Computed values

Calculations on W3MoS7Se in P3m1 with optB88-vdW yield a computed electronic band gap of 0.46 eV. With DFT-HSE06, we obtain for Cu2InScO4 in #162 a computed electronic band gap of 2.48 eV. With PBE0@PBE, we obtain for silicon dioxide (SiO2) in #46 (+1.5% biaxial strain in the (001) plane, other dimensions held) a computed electronic band gap of 8.14 eV. As measured, unstrained SiO2 (amorphous, fused silica) has a band gap of 9.0 eV (298 K). With DFT-r2SCAN, we obtain for Ca3CdO4 in Cmmm (-1% uniaxial strain along [100]) a computed electronic band gap of 3.26 eV. With DFT-HSE06, we obtain for HfGeTi2O8 in #25 (-1% biaxial strain in the (001) plane) a computed electronic band gap of 4.12 eV. With DFT-HSE06, we obtain for a sheet of GeSb2Se4 a computed electronic band gap of 0.42 eV. Calculations on D022 VPt3 in I4/mmm (-3% uniaxial strain along [110]) with DFT-PBE yield a computed electronic band gap of 0.00 eV. Calculations on MgZnSeTe in Pmm2 (+1.5% biaxial strain in the (001) plane) with GW (G₀W₀@PBEsol) yield a computed electronic band gap of 2.25 eV. With DFT-r2SCAN, we obtain for SmCo2Al3 in P6/mmm (+1.5% biaxial strain in the (0001) plane) a computed electronic band gap of 0.00 eV. With DFT-r2SCAN, we obtain for MgCuSn in F-43m a computed electronic band gap of 0.00 eV. With DFT (LDA), we obtain for Si4C3Ge in #115 a computed electronic band gap of 0.00 eV. Calculations on MgZn2S2Se in #156 (-3% biaxial strain in the (0001) plane) with GW (G₀W₀@PBEsol) yield a computed electronic band gap of 2.56 eV. Calculations on GeSiO4 in Cmmm (-1% uniaxial strain along [100]) with GW (G₀W₀@PBE) yield a computed electronic band gap of 5.62 eV. Calculations on MgCdZn2O4 in #38 (+0.8% uniaxial strain along [010]) with DFT (LDA) yield a computed electronic band gap of 0.65 eV. Calculations on 2H-copper(I) gallium oxide with DFT-PBE yield a computed electronic band gap of 0.78 eV. In experiments on CuGaO2 (phase not stated), the optical gap is 3.6 eV (direct absorption edge, at F and L points). Calculations on Mo2S3Te in P3m1 with PBE+D3(BJ) yield a computed electronic band gap of 0.31 eV. With DFT-PBEsol, we obtain for GaCu2InO4 in C2/m a computed electronic band gap of 0.48 eV. Calculations on Si3Ge3N8 in Pm with DFT-r2SCAN yield a computed electronic band gap of 3.64 eV. With PBE0@PBE, we obtain for tungsten sulfide selenide (WSeS) in #187 a computed electronic band gap of 1.62 eV. As measured, WSeS (P3m1) has an optical gap of 1.89 eV (film, 1 layer, 4 K, reflectance contrast and photoluminescence). With r2SCAN+rVV10, we obtain for SnGeSe2 in #31 (on the lattice of SnGeS2) a computed electronic band gap of 0.30 eV. Calculations on Sr2TiNbO6 in #87 (-1% uniaxial strain along [100]) with DFT-PBEsol yield a computed electronic band gap of 0.00 eV. Calculations on wurtzite GaN in P63mc (on the lattice of AlN) with DFT (LDA) yield a computed electronic band gap of 2.64 eV. As measured, unstrained GaN (wurtzite, P63mc) has a band gap of 3.4 eV (at Γ). With PBE+D3(BJ), we obtain for Bi4Te3SSe2 in Pm a computed electronic band gap of 0.55 eV. Calculations on a sheet of TaSnS2Se2 with DFT (LDA) yield a computed electronic band gap of 0.00 eV.